DFT (r2SCAN) gives a (111) film of Ir3Rh (about 9 Å thick, with Co for the outermost Rh) (remark: doubtful) a work function of 5.4 eV. hybrid DFT (HSE06) predicts that the (11-20) surface plane of aluminum diboride (AlB2) (P6/mmm) (film thickness 6.0 Å) (remark: doubtful) has a work function of 4.9 eV. hybrid DFT (HSE06) predicts that Ru3Ta (0001) (R-3m) (film thickness 21.9 Å) has a work function of 4.5 eV. rev-vdW-DF2 gives HfIn3Sc2 (101) (P4/mmm) (film thickness 12.2 Å) a work function of 3.8 eV. DFT (LDA) gives Au2La3Si4 (110) (C2/m) (film thickness 7.9 Å) a work function of 3.6 eV. hybrid DFT (HSE06) gives BiCaRh (110) (Pnma) (film thickness 7.9 Å) a work function of 3.5 eV. hybrid DFT (HSE06) predicts that the (001) surface of Rb2TcBr2I4 (C2/m) (12.6 Å film) (remark: doubtful: a label or description may not fit the structure that was computed) has a work function of 5.7 eV. hybrid DFT (HSE06) predicts that the (110) surface of TaPd2Zn (P4/mmm) (6.0 Å film) has a work function of 4.3 eV. vdW-DF3-opt2 gives In3Ru (100) (P42/mnm) (film thickness 14.0 Å) a work function of 4.2 eV. vdW-DF gives the (100) surface of Ta5W (Cmmm) (13.8 Å film) a work function of 4.3 eV. hybrid DFT (HSE06) gives the (110) surface of LiNbOsSn (F-43m) (6.7 Å film) a work function of 4.0 eV. optB88-vdW gives Mo3Ta2 (101) (P4/mmm) (film thickness 12.5 Å) a work function of 3.6 eV. DFT-PBEsol predicts that HfNiPtZn (100) (I-4m2) (film thickness 7.9 Å) has a work function of 4.4 eV. DFT-PBEsol gives a (0001)-oriented film of calcium (Ca) (~13 Å thick, outermost Ca replaced by Cd) a work function of 3.5 eV. DFT (LDA) predicts that a 2D slab of platinum ditelluride (PtTe2) (P63mc) (4L) has a work function of 4.5 eV. Measurements on PtTe2 (1T, P-3m1) find a work function of 4.65 eV (single crystal, (001) face, ultraviolet photoelectron spectroscopy). hybrid DFT (HSE06) gives the (101) surface of SrNi4In2 (I4/mcm) (8.3 Å film) a work function of 3.4 eV. HISS+SOC predicts that N4OSr8 (001) (F-43m) (film thickness 16.2 Å) has a work function of 2.6 eV. DFT-PBEsol predicts that a (100)-oriented film of AuCuZr (~8 Å thick, outermost Au replaced by Pt) has a work function of 4.1 eV. WC gives AgRh2Zr2 (100) (P4/mbm) (film thickness 11.2 Å) a work function of 3.8 eV. DFT-PBEsol gives Ni2Sn3 (10-11) (R-3c) (film thickness 10.5 Å) a work function of 4.2 eV. DFT-PBEsol predicts that the (111) surface of AuCu3-type YSn3 (Pm-3m) (5.4 Å film) has a work function of 3.9 eV. DFT (r2SCAN) predicts that IrPtW2 (110) (P4/mmm) (film thickness 9.6 Å) has a work function of 4.8 eV. DFT-PBEsol predicts that BaPdSn3 (100) (I4mm) (film thickness 7.3 Å) (remark: doubtful) has a work function of 3.8 eV. hybrid DFT (HSE06) gives AgAl6Cu2Ni (11-20) (P3m1) (film thickness 4.1 Å) a work function of 4.5 eV.